First-principles data

1. CuAlTi2O6 (R3), +2.4% biaxial strain in the (0001) plane: DFT (PBEsol) strain energy 14.86 meV atom⁻¹, mean in-plane stress σ∥ (positive = tensile) 10.00 GPa
2. zirconium tin sulfide ZrSnS4, sheet, +1% uniaxial strain in its plane, at right angles to a shortest lattice vector: DFT (PBE) ionization potential 6.57 eV
3. cubic strontium lead hafnium oxide SrPbHf2O6 (Fm-3m): SevenNet-l3i5 (machine-learned potential) longitudinal sound speed in the polycrystalline material 5.713 km s⁻¹, transverse elastic wave velocity in the polycrystal 3.207 km s⁻¹, Debye temperature derived from elastic moduli 437.9 K
4. orthorhombic Zn5S3SeTe (C222): revPBE+D3(BJ) (remark: doubtful: it includes the strain energy of another functional's geometry) formation enthalpy -0.68 eV/atom
5. MgSiO3 (C2/m), +1.5% uniaxial strain along [010]: HSE06@PBE calculated band gap Eg 6.15 eV; vs observed: unstrained MgSiO3 (enstatite, Pbca): band gap 8.8 eV (300 K, normal-incidence specular reflectance)
6. orthorhombic BeBrCl (Pbam), -3% uniaxial strain along [001], other dimensions held: PBE+D3(BJ) static dielectric constant κ 3.8
7. NaInO2 (R-3m): DFT (PBEsol) (remark: without LO-TO splitting) highest phonon wavenumber at q = 0 (without LO–TO splitting) 474 cm-1
8. antifluorite Na2Se (Fm-3m), +2% uniaxial strain along [001]: DFT (PBE) strain energy 0.940 meV atom⁻¹, σ_uniaxial (tensile > 0) 0.759 GPa
9. Ba2YTaO6 (P4/mmm): DFT (PBEsol) calculated band gap Eg 2.51 eV; vs observed: Ba2YTaO6 (Fm-3m): band gap 4.6 eV (powder, diffuse reflectance)
10. HfSiO4 (Cmmm): r2SCAN meta-GGA me* 0.56 m0
11. wurtzite CdTe (P63mc): DFT-LDA cell volume per atom 33.6 Å³ per atom; vs observed: CdTe (F-43m): volume 34.01 Å³/atom (diffraction)
12. trigonal RuRh2Co3 intermetallic (P3m1): DFT (PBE) formation enthalpy 0.08 eV/atom
13. TiSn2Si3O12 (P2), -1% biaxial strain in the (100) plane: rigid-ion Morse (force field) cell volume per atom 16.0 Å³ per atom
14. rhombohedral In7PAs6 (R3), +1.5% biaxial strain in the (11-20) plane: HSE06 hybrid DFT calculated minimum direct band gap 0.379 eV
15. FeSi-type ruthenium monosilicide: DFT (PBEsol) ρ 8.313 g/cm^3, average nearest-neighbor distance ⟨dNN⟩ 2.380 Å, cell parameter a 4.691 Å, mean Ru-site bond distance (CN = 13) 2.683 Å; vs observed: density 8.3 g/cm³ (cubic, T^4), a = 4.703 Å (FeSi type)
16. tetragonal cadmium magnesium telluride Cd2MgTe3 (I-4m2): DFT (PBEsol) bulk modulus B0 40 GPa
17. monoclinic In2Al8P5Sb5 (Cm), +3% uniaxial strain along [010]: r2SCAN meta-GGA cell parameter a 21.70 Å, b-axis length 4.286 Å, cell length c 11.58 Å, ρ 3.870 g/cm^3, average nearest-neighbor distance ⟨dNN⟩ 2.476 Å, minimum first-shell distance around In 2.568 Å
18. SnSi13 (R3): DFT (PBEsol) bulk modulus B0 88 GPa
19. rhombohedral InGaSeTe (R3m), +1.5% biaxial strain in the (0001) plane: PET-OMAD-S+D3(BJ) (machine-learned potential) (remark: without LO-TO splitting) highest phonon wavenumber at q = 0 (without LO–TO splitting) 244 cm-1
20. In3GaN4 (R3m): PET-OMat-S (machine-learned potential) cell volume per atom 15.0 Å³ per atom
21. orthorhombic GaTa intermetallic (Cmmm): revPBE electronic DOS in a window of about ±0.4 eV centered on the Fermi energy 0.434 states/eV per atom
22. 19H-silicon carbide, +2.25% biaxial strain in the (11-20) plane: DFT (PBEsol) me* 0.41 m0; vs observed: unstrained SiC (alpha, wurtzite, P63mc): electron mass 0.6 m_e (300 K)
23. Mg2CdO3 (Immm), +3% biaxial strain in the (001) plane: HSE06@PBE calculated band gap Eg 3.04 eV
24. MoWTe4 (C2/m), -0.5% uniaxial strain along [010]: optB88-vdW calculated minimum direct band gap 0.935 eV